Calculated properties

crystal, symmetry, system, functional, result, experiment
ScIn2GaO6, R3, "neutral In vacancy (site 1 of 2), 40-atom cell", DFT (PBEsol), total magnetic moment per cell 2.999 μ_B; largest atomic spin magnetic moment 0.418 μ_B, -
ZrHfSc3YO10, Cm, -, DFT (PBE), effective mass of electrons 2.78 m_e, -
ZnHfO3, C2/m, -, SevenNet-l3i5+D3(BJ) (machine-learned potential), cell volume per atom 12 Å³/atom, -
CdCl2, P-3m1, -, PBE0, calculated band-gap energy 5.7 eV, "CdCl2 (R-3m): band gap 6.4 eV (single crystal, near-normal-incidence reflectance)"
β-Nb2N, P-31m, "neutral Nb vacancy, 27-atom cell", DFT (PBE), mean density of states in a window of roughly ±0.4 eV centred on EF 0.440 states/eV per atom, -
ZnSnO3, C2/m, -, DFT (PBE), "Voigt–Reuss–Hill shear modulus 61.19 GPa; Young's modulus E in the Hill approximation 155.8 GPa; Poisson's ratio (Voigt–Reuss–Hill average) 0.273; longitudinal sound velocity vl (polycrystalline) 5.810 km s⁻¹; speed of sound (shear waves, polycrystal) 3.247 km s⁻¹; elastic Debye temperature θD 454.4 K", -
stishovite (SiO2), P4_2/mnm, -, HSEsol, calculated smallest direct gap 7.232 eV, "optical gap 8.75 eV (single crystal, 290 K, optical absorption threshold)"
alpha-GeTe, R3m, "(11-20) surface plane, d_slab = 10.6 Å", HSEsol, calculated smallest direct gap 1.032 eV, -